DFT results

compound; space group; system; method; remark; ω_max(Γ) [cm^-1]; experiment
SnAlAu2; P-6m2; -2.25% uniaxial strain along [0001]; revPBE; without LO-TO splitting; 185; -
LiOH (lithium hydroxide); P4/nmm; -1% biaxial strain in the (001) plane; PBE+D3(BJ); without LO-TO splitting; 3785; unstrained LiOH (P4/nmm): highest zone-centre phonon 3678 cm⁻¹ (powder, infrared absorption)
AlGa5As6; C222; -; DFT-PBE; without LO-TO splitting; 346; -
Al2NP; P3m1; -; DFT-PBE; without LO-TO splitting; 630; -